Tc7OsN4 (space group R3m, no. 160) by r²SCAN → bulk modulus 372 GPa
Pt2NiSe3 (space group P4_2/mbc, no. 135), temperature: 300 by Boltzmann equation in r2SCAN → mean width of the phonons, as a share of their frequency, in r2SCAN at 300 K 0.6 %
TaSr2O4 (space group I4/mmm, no. 139) by r²SCAN → formation energy -3.06 eV/atom
PdZrSb (space group Pnma, no. 62) by r²SCAN → spin polarisation of the current, negative for the minority spin 0.00 %, lowest plasma frequency of any direction 2.00 eV, highest plasma frequency of any direction 2.87 eV, resistivity times mean free path 28.4 10⁻¹⁶ Ω m², resistivity times mean free path, along the best axis 21.6 10⁻¹⁶ Ω m², resistivity times mean free path, along the worst axis 40.1 10⁻¹⁶ Ω m²
zirconium tritelluride (space group Cmcm, no. 63) by r2SCAN+D4 → volume 28.6 Å³/atom; vs measured: ZrTe3 (P21/m): volume 28.95 Å³/atom (293 K, diffraction)
Na2Al4O7 (space group P-1) by GGA-PBEsol → electronic permittivity 3.00, lowest optical vibration at Γ 71 cm⁻¹, polar coupling factor 1/ε∞ − 1/ε0 0.264
Sr3Ga2Ge4 (space group P31m) by r²SCAN → density 5.08 g/cm³, energy above competing phases 22 meV/atom, cohesive energy 3.55 eV/atom, states at Fermi level 0.33 per eV per atom
samarium(III) telluride (space group Pnma, no. 62) by HSE06+D3 (remark: 4f levels left out) → theoretical least direct gap 0.20 eV; vs measured: band gap 0.7 eV
O1-nickel dioxide, temperature: 600, bands: hse06, carriers: electrons, doping: 19 by r2SCAN's bands fitted to HSE06's (with spin-orbit coupling) → band gap of the bands used, in HSE06 with spin-orbit coupling 2.68 eV
Ag2F (space group R-3m), spin-orbit: if heavy by r²SCAN → phonon-limited resistivity at 300 K along the best direction in r2SCAN, with any correction for spin-orbit coupling 8.56 μΩ cm, ratio of the highest to the lowest resistivity by direction in r2SCAN, with any correction for spin-orbit coupling 7.80, phonon-limited resistivity at 77 K by Ziman's formula in r2SCAN, with any correction for spin-orbit coupling 2.05 μΩ cm, rise of the phonon-limited resistivity with temperature at 300 K in r2SCAN, with any correction for spin-orbit coupling 0.360 % per K, Drude lifetime of the electrons at 300 K in r2SCAN, with any correction for spin-orbit coupling 17.5 fs, plasma energy in r2SCAN, with any correction for spin-orbit coupling 4.82 eV
tantalum monosulfide(0001) surface (space group P-6m2, no. 187) by r²SCAN → work function 5.16 eV
As2Te2O9 (space group R-3c) by r²SCAN → density 5.60 g/cm³, energy above competing phases 28 meV/atom, cohesive energy 3.89 eV/atom
Sr2AgInP2H2 (space group Pccm) by HSE → theoretical least direct gap 1.91 eV
Ir2B (space group P6_3/mmc, no. 194) by r²SCAN → net magnetic moment 0.00 μB/atom
lanthanum tantalate (space group Pna2_1, no. 33), temperature: 300 by r²SCAN → lattice thermal conductivity in its best direction at 300 K by the Boltzmann equation in r2SCAN 2.95 W/(m K), mean lattice thermal conductivity with one isotope of each element at 300 K by the Boltzmann equation in r2SCAN 2.22 W/(m K), share of the heat-carrying phonons' scattering that is by four-phonon collisions at 300 K by the Boltzmann equation in r2SCAN 7.8 %, free path beyond which half of the heat is carried at 300 K by the Boltzmann equation in r2SCAN 14.3 nm, lattice thermal conductivity along a at 300 K by the Boltzmann equation in r2SCAN 1.45 W/(m K), lattice thermal conductivity along b at 300 K by the Boltzmann equation in r2SCAN 2.95 W/(m K)
Be4SbO7 (space group F-43m, no. 216) by r²SCAN → density 3.98 g/cm³, energy above competing phases 49 meV/atom, cohesive energy 5.46 eV/atom, states at Fermi level 0.30 per eV per atom